Calculated properties

## wurtzite GaN (P63mc), Mo on Ga's site, charge +1, 2 unpaired electrons
DFT (r2SCAN) results
on-site force constant of Mo along the softest direction: 18.6 eV/Å²
on-site force constant of Mo along the intermediate principal axis: 23.8 eV/Å²
on-site force constant of Mo along the stiffest direction: 23.8 eV/Å²

## W5/MoS2 monolayer, freestanding, with 1 in 16 top S atoms vacant, most stable structure located, not reacted with the substrate
rev-vdW-DF2 results
remark: the same calculation in r2SCAN+rVV10 missed its lab check; rests on an intact structure that is metastable against reacting with the surface
excess energy per atom relative to the bulk metal: 2.61 eV
binding energy per atom relative to free atoms (positive = bound): 6.12 eV

## electron-attachment-induced dissociation of vapor-phase CF3OCF=CF2 into CF3OCCF2⁻ and neutral F, parent molecule: perfluoro(methyl vinyl ether)
B2GP-PLYP-D3(BJ)//ωB97X-D3(BJ) results
remark: not checked against measurements
thermochemical threshold at 0 K: 2.44 eV

## Rh(C2H4)2(acac)/N2O thermal ALD process for Rh on Rh(111), doses: 10 Pa for 2 s then 100 Pa for 10 s, with 5 s purges, acac: acetylacetonate
a mean-field microkinetic model on RPBE//rev-vdW-DF2 (worse than guessing on published processes) results
remark: this model missed its lab check; the model has no sink for the precursor's carbon, so any that stays limits growth; no growth of Rh; that may be false, as this functional puts deposition too far uphill
net Rh GPC at 100 °C: 0.00 atoms/nm²
net Rh GPC at 200 °C: 0.00 atoms/nm²
net Rh GPC at 300 °C: 0.00 atoms/nm²
net Rh GPC at 400 °C: 0.00 atoms/nm²

## amorphous SiO2 with 4.1 OH/nm², reaction Ru(PhEt)(Et-chd) → Ru(PhEt)* + Et-chd (Ru(PhEt)(Et-chd) = (1-ethyl-1,4-cyclohexadiene)(ethylbenzene)ruthenium) at a full inhibitor layer of butylphosphonic acid (bound by BuPO3H2 + OH* → PC4H10O3* + H2O; 3.4 per nm²), simulation cell cross-section 1.45 nm²
rev-vdW-DF2//r²SCAN+rVV10 results
remark: not checked against measurements; from a constrained structure, not a true saddle; one patch of a glass that a learned potential made; the constraint may raise the top; the slab has a lower form; the true top may be higher
transition-state level, with the zero of energy at the separated reactants: 3.88 eV
activation barrier relative to the adsorbed state: 4.75 eV
inhibitor-induced shift in transition-state energy (inhibited minus uninhibited surface, each at its best site): 3.47 eV

## reaction O2* → 2 O* on Ir(111) precovered with 1.9 (MeCp) per nm², cell cross-section 1.61 nm^2
harmonic transition-state theory on rev-vdW-DF2 results
remark: this method missed its lab check on clean surfaces' barriers
log10 k_fwd (s⁻¹) at 200 °C: 12.3
log10 k_fwd (s⁻¹) at 300 °C: 12.4
log10 k_fwd (s⁻¹) at 400 °C: 12.5
log10 kb (s⁻¹ per site, unit coverages) at 300 °C: -7.4

## pristine Cu(100), ordered monolayer of the phosphonic acid C4H11O3P (R-PO(OH)2 → RPO3H* + ½ H2, R = butyl)
r²SCAN+rVV10 on rev-vdW-DF2 geometries results
remark: this kind of calculation missed its lab check; at one density or more, a proton has passed between the heads, so the equation gives their average form
energetically most favorable coverage on a per-molecule basis (out of 3.94, 4.51 and 5.26): 4.51 molecules/nm²

## monoclinic HfO2 (P21/c), Sr on Hf's site, net spin 1 μB at charge -1 and 0 μB at charge -2
DD-r²SCAN results
remark: one charge is never the lowest (negative U)
double acceptor level (-1/-2) above Ev: 1.56 eV
double acceptor level (-1/-2) below Ec: 5.02 eV

## InGaZnO4 (P2/m), interstitial F, with its cations ordered, in its lowest form at each charge
DFT (r2SCAN) results
remark: the supercell may bias an open shell's anisotropy; not checked against measurements
P_min (q = 0), lowest principal value of the elastic dipole tensor Pij (P > 0 for expansion): 7.1 eV
second-largest principal component of the elastic dipole tensor for charge state 0 (positive if the defect expands the lattice): 13.1 eV
largest principal value of the elastic dipole tensor in charge state 0 (positive for lattice expansion): 14.3 eV

## LaRu2Si2 (#139)
DFT (r2SCAN) results
lattice constant a: 4.229 Å
unit-cell parameter c: 10.000 Å
measured: a = 4.22, c = 9.951 Å (diffraction)

## Ir lattice-matched in-plane to an Al(100) substrate, 3 ML film
r²SCAN+rVV10 results
vacuum level relative to the Fermi level: 5.81 eV
nearest-neighbor distance from the first layer to substrate Al: 2.56 Å
magnitude of the Hirshfeld spin population N↑ − N↓ per atom in the top layer: 0.00 Bohr magnetons
εd − EF (top layer): -2.04 eV

## amorphous Al2O3 with 7.2 OH/nm², reaction O-[C6H15Si]* + MoCl5 → O-MoCl4* + [C6H15Si]Cl at a full inhibitor layer of butyl(dimethylamino)dimethylsilane (bound by SiMe2(nBu)(NMe2) + H* → SiC6H15* + C2H7N; 2.7 per nm²), simulation cell cross-section 1.11 nm²
r²SCAN+rVV10 results
remark: not checked against measurements; one patch of a glass that a learned potential made; the separated products may be too high; the slab has a lower form
reaction energy between isolated reactants and isolated products: -0.38 eV

## aqueous hydrolysis of the Si-N bond of Si(OH)3-NHSiH3 (Si3N4 cluster model) assisted by F⁻, microsolvated by 3 additional H2O, c(etchant) = 1 mol/L, direct path without an adduct
r²SCAN-D4/SMD//B3LYP-D4 results
remark: this method missed its lab check
G_rel of the reactant complex (RC) at 25 °C, with the infinitely separated reactants set to zero: 2.2 kJ mol⁻¹
free-energy barrier from the separated reactants for Si–O bond formation and Si–N bond cleavage with hydrogen transfer at 25 °C: 67.1 kJ mol⁻¹
relative free energy of the product complex (PC) at 25 °C, with the sum of the isolated reactants set to zero: -27.7 kJ mol⁻¹

## Al-terminated CsCl-type NiAl(100) with 6.9 N atoms per nm², deposited at random and annealed, mean of 2 samples, 131 Å² surface cell
r²SCAN + Boltzmann transport results
remark: this method missed its lab check on pure metals
degree of diffuse electron scattering, 1 - p (0 when purely specular): 0.809
resistivity increase due to surface scattering times film thickness, per surface, for thick films: 9.20 μΩ cm nm

## H-adsorbed bixbyite-phase In2O3(111) (surface density 20.3 H nm⁻², no preadsorbed species), 1.78 nm^2 surface supercell
r²SCAN+rVV10 results
remark: a rebuilt layer, which a real surface needn't reach; electrons probably enter the slab's conduction band, so it's sensitive to the cell and method; from a provisional projection
arithmetic mean of the H-O ICOHP over added H atoms bonded to 1 O: -9.29 eV
mean ICOBI per H–O bond, added H with 1 O neighbours: 0.77

## gaseous SiH3(iPr-amd)⁺, doublet, rearranged, cation of: (N,N'-diisopropylacetamidinato)silane
ωB97X-D3(BJ) results
minimum Si-H distance: 1.477 Å
minimum Si-N distance: 1.795 Å